Computed values

triclinic Ag2Co(SO4)F3 (P1, triclinic), start: HSE06
functional: G0W0@HSE06
QP energy gap Eg from HSE06-based G0W0: 3.43 eV
spin-conserving Eg^dir (G0W0/HSE06): 3.46 eV
spin splitting of the conduction band edge (HSE06+G0W0): 0.00 eV
VBM exchange splitting ΔEex (G₀W₀/HSE06): 0.00 eV

trirutile nickel antimonate, start: HSE06
functional: G0W0@HSE06
QP energy gap Eg from HSE06-based G0W0: 3.54 eV
spin-conserving Eg^dir (G0W0/HSE06): 3.54 eV
spin splitting of the conduction band edge (HSE06+G0W0): 0.00 eV
VBM exchange splitting ΔEex (G₀W₀/HSE06): 0.00 eV
experiment: NiSb2O6 (tetragonal trirutile, P42/mnm): band gap = 3.2 eV (powder, nanostructure, UV-vis absorption)